{"formula": "AlCuSSe", "sg": "I2_12_12_1, no. 24", "case": "P at the S position (P_S), 1/8 substitution", "xc": "DFT (r2SCAN)", "a [angstrom]": 5.432, "unit-cell edge length b [angstrom]": 5.477, "length of lattice vector c [angstrom]": 10.77, "average of the 4 shortest interatomic distances from the doping site [angstrom]": 2.269, "relative change in volume per atom [%]": 0.493}
{"formula": "VMoCr2O6", "sg": "R3, no. 146", "case": "Bi at the Cr position (Bi_Cr) (site 2 of 2), 1/8 substitution", "xc": "DFT-PBEsol", "a [angstrom]": 4.861, "length of lattice vector c [angstrom]": 14.60, "average of the 6 shortest interatomic distances from the doping site [angstrom]": 2.285, "relative change in volume per atom [%]": 5.249}
{"formula": "InNi4Pd", "sg": "F-43m, no. 216", "case": "Sn at the In position (Sn_In), 1/4 substitution", "xc": "DFT (r2SCAN)", "a [angstrom]": 6.714, "average of the 16 shortest interatomic distances from the doping site [angstrom]": 2.812, "relative change in volume per atom [%]": -0.021}
{"formula": "GaCuSr2O3S", "sg": "P4/nmm, no. 129", "experiment": "a = 3.864 Å (powder XRD)", "xc": "DFT (r2SCAN)", "a [angstrom]": 3.858, "length of lattice vector c [angstrom]": 15.75, "mass density [g cm⁻³]": 5.505, "mean NN distance [angstrom]": 2.182, "minimum nearest-neighbour distance [angstrom]": 1.876}
{"formula": "MnMg23B8N24", "sg": "I4mm, no. 107", "xc": "hybrid DFT (HSE06)", "a [angstrom]": 8.722, "length of lattice vector c [angstrom]": 15.69}
{"formula": "U2AsN2", "sg": "P-3m1, no. 164", "experiment": "a = 3.83, c = 6.739 Å (Ce2O2S type, neutron diffraction)", "xc": "DFT-PBEsol", "a [angstrom]": 3.776, "length of lattice vector c [angstrom]": 6.643, "mass density [g cm⁻³]": 11.72, "mean NN distance [angstrom]": 2.371, "minimum nearest-neighbour distance [angstrom]": 2.238}
{"formula": "Sc2Ge3Te6", "sg": "Cm", "xc": "r2SCAN+rVV10", "a [angstrom]": 7.056, "unit-cell edge length b [angstrom]": 4.074, "length of lattice vector c [angstrom]": 22.05}
{"formula": "Cu2GaAlS4", "sg": "I-42m", "xc": "DFT (r2SCAN)", "a [angstrom]": 5.249, "length of lattice vector c [angstrom]": 10.70}
{"formula": "Hf4PdGa", "sg": "P4/mcc", "case": "Ni substituting for Pd, 1 in 4", "xc": "DFT (r2SCAN)", "a [angstrom]": 6.625, "length of lattice vector c [angstrom]": 5.294, "average of the 10 shortest interatomic distances from the doping site [angstrom]": 2.741, "relative change in volume per atom [%]": -1.079}
{"formula": "ZrBaO3", "sg": "I4/mcm, no. 140", "experiment": "ZrBaO3 (cubic, Pm-3m): density 6.26 g/cm³ (theoretical density)", "xc": "hybrid DFT (HSE06)", "a [angstrom]": 5.927, "length of lattice vector c [angstrom]": 8.386, "mass density [g cm⁻³]": 6.235, "mean NN distance [angstrom]": 2.260, "Zr–neighbour distance averaged over the 6 closest atoms [angstrom]": 2.097}
{"formula": "NiPd3PtFe5", "sg": "P4mm, no. 99", "xc": "DFT (r2SCAN)", "a [angstrom]": 2.688, "length of lattice vector c [angstrom]": 18.37, "mass density [g cm⁻³]": 10.66, "mean NN distance [angstrom]": 2.626, "minimum nearest-neighbour distance [angstrom]": 2.513}
{"formula": "PbO2", "sg": "Pnnm, no. 58", "xc": "DFT-PBEsol", "a [angstrom]": 4.983, "unit-cell edge length b [angstrom]": 5.006, "length of lattice vector c [angstrom]": 3.411}
{"formula": "SnZr4C2Se", "sg": "P-6m2, no. 187", "xc": "DFT (r2SCAN)", "a [angstrom]": 3.432, "length of lattice vector c [angstrom]": 13.59, "mass density [g cm⁻³]": 7.029, "mean NN distance [angstrom]": 2.483, "minimum nearest-neighbour distance [angstrom]": 2.328}
{"formula": "Ti2C", "sg": "I4_1/amd, no. 141", "xc": "DFT (r2SCAN)", "a [angstrom]": 6.106, "length of lattice vector c [angstrom]": 8.618}
{"formula": "Al3GaIn4Sb8", "sg": "R3m, no. 160", "case": "Cd at the In position (Cd_In) (site 1 of 2), 1/8 substitution", "xc": "DFT (r2SCAN)", "a [angstrom]": 8.957, "length of lattice vector c [angstrom]": 22.15, "average of the 4 shortest interatomic distances from the doping site [angstrom]": 2.780, "relative change in volume per atom [%]": -0.357}
{"formula": "RuMoHf2", "sg": "P4/mmm, no. 123", "case": "Ni at the Ru position (Ni_Ru), 1/8 substitution", "xc": "DFT (r2SCAN)", "a [angstrom]": 3.250, "length of lattice vector c [angstrom]": 6.601, "average of the 8 shortest interatomic distances from the doping site [angstrom]": 2.810, "relative change in volume per atom [%]": -0.304}
{"formula": "Zn4Rh2GeSi", "sg": "P-6m2, no. 187", "xc": "DFT (r2SCAN)", "a [angstrom]": 4.082, "length of lattice vector c [angstrom]": 8.205}
{"formula": "Mo3W4", "sg": "R3m, no. 160", "xc": "DFT (r2SCAN)", "a [angstrom]": 4.472, "length of lattice vector c [angstrom]": 19.15, "mass density [g cm⁻³]": 15.37, "mean NN distance [angstrom]": 2.735, "minimum nearest-neighbour distance [angstrom]": 2.734}
{"formula": "InPd2Zr", "case": "(110) thin film, ~9 Å thick", "xc": "DFT-PBEsol", "a [angstrom]": 4.619, "unit-cell edge length b [angstrom]": 6.533, "mean NN distance [angstrom]": 2.734, "separation of the outermost nuclei along the surface normal [angstrom]": 7.041}
{"formula": "Mn3Pt12Sn", "sg": "P4/mmm", "xc": "DFT-PBEsol", "a [angstrom]": 3.905, "length of lattice vector c [angstrom]": 15.65}
{"formula": "TlOsOCl4", "case": "isolated sheet", "xc": "DFT (r2SCAN)", "a [angstrom]": 3.683, "unit-cell edge length b [angstrom]": 7.345, "separation of the outermost nuclei along the surface normal [angstrom]": 3.276}
{"formula": "AuZr2C", "sg": "P6_3/mmc, no. 194", "case": "Si at the C position (Si_C), 1/8 substitution", "xc": "DFT (r2SCAN)", "a [angstrom]": 3.405, "length of lattice vector c [angstrom]": 13.91, "average of the 6 shortest interatomic distances from the doping site [angstrom]": 2.520, "relative change in volume per atom [%]": 2.732}
{"formula": "NiCoCa2N2", "sg": "P4_2/mnm, no. 136", "xc": "DFT (r2SCAN)", "a [angstrom]": 5.002, "length of lattice vector c [angstrom]": 7.047}
{"formula": "Sc3Ca5", "sg": "Cmmm, no. 65", "xc": "DFT-PBEsol", "a [angstrom]": 8.319, "unit-cell edge length b [angstrom]": 11.16, "length of lattice vector c [angstrom]": 5.550, "mass density [g cm⁻³]": 2.160, "mean NN distance [angstrom]": 3.420, "Ca–neighbour distance averaged over the 8 closest atoms [angstrom]": 3.479}